Young's modulus: theory against experiment

AlB2-type HfB2 (P6/mmm). Measurements give 500 GPa (298 K). Calculations give 531 GPa with revPBE, 491 GPa with BLYP, 601 GPa with PBE0, 591 GPa with HSE and 457.1 GPa with PET-MAD-S 1.6 (machine-learned potential).

Cu3Sn (Cmcm). Experiment gives 123.2 GPa (by the pulse-echo method). Calculations give 127 GPa with r²SCAN.

SrSm2Al2O7 (I4/mmm). Experiment gives 252.3 GPa (polycrystal, 94.8% dense, sound velocity). Calculations give 252.7 GPa with GGA-PBEsol, 259.6 GPa with MACE-MPA-0 (machine-learned potential) and 285 GPa with r²SCAN.

Y-123 (Ba2YCu3O7). Experiment gives 182 GPa (orthorhombic, 300 K, self-flux grown, AFM force spectroscopy), 157.9 GPa (powder, 0 K, ultrasonic pulse-echo) and 189 GPa (orthorhombic, 300 K, TSMG-textured, AFM force spectroscopy). Calculations give 151 GPa with revPBE+D3, 153 GPa with PBE+D3, 180 GPa with DFT-LDA, 139 GPa with GGA-PBE and 162 GPa with GGA-PBEsol.

Ti (P6/mmm). In the lab it is 152 GPa (polycrystal, resonant ultrasound). Calculations give 142.2 GPa with PET-MAD-S 1.6 (machine-learned potential), 163.6 GPa with GGA-PBEsol, 50.52 GPa with SevenNet-l3i5 (machine-learned potential), 176.7 GPa with r²SCAN and 155.9 GPa with DFT-LDA.

gadolinium scandium gallium garnet (Gd3Sc2Ga3O12). Experiment gives 210 GPa. Calculations give 207 GPa with r²SCAN.

apatite-type Sr5V3O12F. In the lab it is 120 GPa (single crystal). Calculations give 89 GPa with r²SCAN and 93 GPa with r2SCAN+rVV10.

BeAl2O4 (Pnma). Measurements give 446 GPa and 470 GPa (chrysoberyl, single crystal, approximate value). Calculations give 398 GPa with r²SCAN, 395 GPa with DFT-LDA, 356 GPa with GGA-PBE, 397 GPa with HSE and 371 GPa with GGA-PBEsol.